First-principles data

[HSE06+D3(BJ)] SbOBr (antimonyl bromide) (space group #129): calculated band gap = 2.22 eV
[rVV10] HfVSnS6 (space group #146): calculated band gap = 0.00 eV
[DD-r2SCANH] magnesium aluminium oxide spinel: calculated band gap = 9.15 eV
[LDA] MgV2S6 (space group C2/m), -3% biaxial strain in the (001) plane: calculated band gap = 0.62 eV
[LDA] ordered Ga0.25Al0.75N (space group #215): calculated band gap = 3.39 eV [lab value: Ga0.25Al0.75N (alloy, wurtzite, P63mc): band gap 5.25 eV (film, 300 K, deep-UV photoluminescence)]
[r²SCAN] SrMg3S4 (space group #123): calculated band gap = 2.84 eV
[r2SCAN0] In2S3 (space group R-3c): calculated band gap = 2.41 eV [lab value: In2S3 (β, I41/amd): band gap 2.1 eV (indirect)]
[AM05] Ti2Mo2C3 (space group #12): calculated band gap = 0.00 eV
[r2SCAN+rVV10] MnCo2Pb3 (space group #65): calculated band gap = 0.00 eV
[MS1] Zr2Co (space group I4/mcm): calculated band gap = 0.00 eV [lab value: band gap 0 eV (a metal, no gap)]
[HSE06] Ta2Cu (space group Fmmm): calculated band gap = 0.00 eV
[HSE06] ordered Mg0.5Cd0.5S0.5Se0.5 (space group #156), (0001) in-plane biaxial strain of +1%: calculated band gap = 2.28 eV
[rev-vdW-DF2] LaB2C2 (space group I4/mcm), on the lattice of YB2C2: calculated band gap = 0.00 eV
[HSE06+D3] ZnAt2 (space group #137): calculated band gap = 2.25 eV
[HSE06+D3(BJ)] ZrSe3 (space group P21/m), +3% biaxial strain in the (001) plane, other dimensions held: calculated band gap = 1.17 eV [lab value: ZrSe3 (P21/m): optical gap 1.1 eV (for indirect transitions, at room temperature, from a Tauc plot of absorption, on a single crystal)]
[HSE06] Hf2NbAlC4 (space group #47): calculated band gap = 0.00 eV